{"compound": "LuNi₂B₂C", "space_group": "I4/mmm, no. 139", "method": "vdW-DF3-opt2", "longitudinal speed of sound [km/s]": 5.88, "transverse speed of sound [km/s]": 2.97, "Debye temperature [K]": 447, "observed": "Debye temperature = 360 K (calorimetric, specific heat)"}